Simulation summary

Task: estimate the PBE+U result for tetragonal barium manganese cobalt oxide Ba2MnCoO6 (space group P4/mmm, no. 123).
Answer: calculated band gap 0.00 eV

Q: What does rSCAN give for Ag6ZnTl (space group P4/mmm)?
A: The calculated band gap is 0.00 eV.

Q: What does GW (G0W0@PBEsol) give for tetragonal ordered Sc0.5In0.5N (space group P4/mmm, no. 123) (-1.5% uniaxial strain along [100])?
A: The calculated band gap is 1.11 eV.

Q: What does DFT-PBE give for Hf3Zr3C2N2 (space group Pm)?
A: The calculated band gap is 0.00 eV.

Task: estimate the DFT-HSE06 result for vacancy-ordered double perovskite Cs2PbCl6 (at 1.5 GPa).
Answer: calculated band gap 2.26 eV

Task: estimate the DFT-HSE06 result for orthorhombic FeS2 (+2% biaxial strain in the (001) plane, other dimensions held).
Answer: calculated band gap 1.93 eV

Task: estimate the rev-vdW-DF2 result for GaB5N6 (space group P-62m).
Answer: calculated band gap 3.81 eV

Task: estimate the HSEsol result for alpha-PbO.
Answer: calculated band gap 1.94 eV
In the lab, PbO (P4/nmm) shows a band gap of 1.96 eV (α, direct).

Task: estimate the HSE06@PBE result for CuAu-type Ga0.5In0.5P (+2.4% biaxial strain in the (001) plane, other dimensions held).
Answer: calculated band gap 1.45 eV
Measurements on unstrained Ga0.5In0.5P (alloy, F-43m) find a band gap of 1.92 eV (298 K, totally disordered alloy, near 1:1 Ga:In).

Q: What does HSE06@PBE give for cubic cesium zinc chloride Cs4ZnCl6 (space group Im-3m, no. 229) (-1.5% uniaxial strain along [001])?
A: The calculated band gap is 5.26 eV.

Q: What does revTPSS give for cubic strontium zirconium tin oxide Sr2ZrSnO6 (space group Fm-3m, no. 225)?
A: The calculated band gap is 4.33 eV.

Q: What does r2SCAN0 give for trigonal ZrSiC2 (space group P3m1, no. 156)?
A: The calculated band gap is 2.79 eV.

Q: What does HSE06@PBE give for tetragonal zinc lead oxide ZnPbO2 (space group P4mm, no. 99) (-1% uniaxial strain along [100])?
A: The calculated band gap is 2.78 eV.

Q: What does DFT-HSE06 give for a sheet of HfVS2Se2?
A: The calculated band gap is 0.00 eV.

Q: What does GW (G0W0@PBE) give for rhombohedral GaAlAsSb (space group R3m, no. 160)?
A: The calculated band gap is 1.17 eV.

Q: What does DFT (LDA) give for trigonal Ge2Sc2Te5 (space group P-3m1, no. 164)?
A: The calculated band gap is 0.67 eV.

Task: estimate the PBE0 result for monoclinic AgCrP2Se6 (space group C2, no. 5).
Answer: calculated band gap 2.04 eV

Q: What does DFT (LDA) give for trigonal niobium sulfide NbS2 (space group P-3m1, no. 164) (at 8 GPa)?
A: The calculated band gap is 0.00 eV.
Measurements on NbS2 (P63/mmc) at ambient pressure find a band gap of 0 eV (a metal, no gap).

Q: What does DFT-HSE06 give for SnGeSe2 (space group R-3m) (remark: doubtful: the step to a band edge, which was taken from another method's bands, may not hold here)?
A: The calculated band gap is 0.00 eV.

Task: estimate the DFT-PBE result for wurtzite AlAs.
Answer: calculated band gap 1.68 eV
As measured, AlAs (F-43m) has a band gap of 2.17 eV (300 K).

Q: What does PBE+D3+SOC give for cubic cesium rubidium indium fluoride Cs2RbInF6 (space group Fm-3m, no. 225)?
A: The calculated band gap is 5.36 eV.

Q: What does DFT (LDA) give for ZrNiSi2 (space group Pmn21) (+1% biaxial strain in the (001) plane, other dimensions held)?
A: The calculated band gap is 0.00 eV.

Task: estimate the DFT-PBE result for tetragonal lead hafnium titanium oxide Pb2HfTiO6 (space group P4mm, no. 99) (+1.5% biaxial strain in the (100) plane).
Answer: calculated band gap 2.34 eV

Task: estimate the PBE+D3(BJ) result for tetragonal SnOS (space group P-4m2, no. 115).
Answer: calculated band gap 0.71 eV